| formula | symmetry | case | theory | remark | result | measured |
|---|---|---|---|---|---|---|
| rhombohedral Ga3BP4 | R3m, No. 160 | -1% uniaxial strain along [0001] | evGW@r²SCAN | - | calculated minimum direct energy gap 1.748 eV | - |
| cubic Ba2ZrTiO6 | Fm-3m, No. 225 | - | rSCAN | - | calculated minimum direct energy gap 2.775 eV | - |
| vacancy-ordered double perovskite Cs2PtBr6 | Fm-3m, No. 225 | - | RS-DDH | - | calculated minimum direct energy gap 3.180 eV | optical gap = 1.88 eV (powder) |
| trigonal LiLaSe2 | P-3m1, No. 164 | - | evGW@r²SCAN | - | calculated minimum direct energy gap 3.619 eV | - |
| orthorhombic SiO2 | C2221, No. 20 | - | DFT-HSE06 | - | calculated minimum direct energy gap 7.481 eV | SiO2 (P42/mnm): optical gap = 8.75 eV (single crystal, 290 K, optical absorption threshold) |
| Y4InAl2N7 | R3m | - | r²SCAN+rVV10 | - | calculated minimum direct energy gap 1.814 eV | - |
| tetradymite-type Bi2Te2Se | R-3m | +3% uniaxial strain along [1-100], other dimensions held | HSE06+D3(BJ) | - | calculated minimum direct energy gap 0.315 eV; strain energy 7.399 meV per atom; uniaxial stress σ (positive in tension) 2.516 GPa | unstrained Bi2Te2Se (kawazulite, rhombohedral tetradymite-type, R-3m): band gap = 0.3 eV (single crystal, 295 K, infrared reflectance with Kramers-Kronig analysis) |
| Lu2MoO6 | I-42m | - | vdW-DF-cx | - | calculated minimum direct energy gap 3.704 eV | - |
| trigonal InAl2N3 | P-3m1, No. 164 | +1% uniaxial strain along [1-100] | B3LYP | - | calculated minimum direct energy gap 4.580 eV | - |
| tetragonal ordered Mg0.5Cd0.5Te | P-4m2, No. 115 | -1.5% biaxial strain in the (001) plane | r²SCAN+D3(BJ) | - | calculated minimum direct energy gap 2.071 eV | - |
| tetragonal ordered Sc0.5Al0.5N | P4/mmm, No. 123 | - | GW (G₀W₀@PBE) | - | calculated minimum direct energy gap 1.657 eV | - |
| Ra4SrO5 | I4/m | - | DD-r²SCANH | - | calculated minimum direct energy gap 4.351 eV | - |
| tetragonal Ga2SiSe | I-42d, No. 122 | -1% biaxial strain in the (100) plane | r²SCAN0 | - | calculated minimum direct energy gap 2.763 eV | - |
| ZrSH2 | R3m | - | DFT-HSE06 | - | calculated minimum direct energy gap 0.964 eV | - |
| cubic Ba4Zr3PbO12 | Im-3m, No. 229 | +1.6% uniaxial strain along [111], other dimensions held | AM05 | - | calculated minimum direct energy gap 2.309 eV | - |
| cubic Cs2LiSbCl6 | Fm-3m, No. 225 | - | DFT-HSE06 | - | calculated minimum direct energy gap 4.151 eV | - |
| LiSc2AuO2Te2 | P-4m2 | - | DFT-HSE06 | - | calculated minimum direct energy gap 1.081 eV | - |
| Ba2OBrI | C2/m | - | DFT-HSE06 | - | calculated minimum direct energy gap 4.694 eV | - |
| hexagonal Na2AgCuTe2 | P-6m2, No. 187 | - | evGW@r²SCAN | - | calculated minimum direct energy gap 1.281 eV | - |
| rhombohedral LiNbSeO6 | R3, No. 146 | - | DFT-r2SCAN | doubtful: two programs disagree under PBEsol | calculated minimum direct energy gap 2.549 eV | - |
| monoclinic Cs2ZrCl4Br2 | C2/m, No. 12 | - | DFT-r2SCAN | - | calculated minimum direct energy gap 3.656 eV | - |
| cubic Na3Sb | - | +0.75% biaxial strain in the (001) plane | DFT-HSE06 | - | calculated minimum direct energy gap 1.098 eV | Na3Sb (hexagonal, Na3As type, P63/mmc): band gap = 1.1 eV (n-type) |
| rhombohedral NaLu2NbO6 | R3, No. 146 | - | HSE03+SOC | - | calculated minimum direct energy gap 5.253 eV; polycrystalline shear modulus in the Voigt-Reuss-Hill approximation 59.20 GPa; polycrystalline Young's modulus (Hill) 150.4 GPa; single-crystal elastic constant C11 224.2 GPa; single-crystal elastic constant C12 101.7 GPa; single-crystal elastic constant C13 51.17 GPa | - |
| rhombohedral MgTe | R3m, No. 160 | - | DFT-HSE06 | - | calculated minimum direct energy gap 3.282 eV | MgTe (F-43m): band gap = 3.5 eV (quoted in the Experimental column of Table 1) |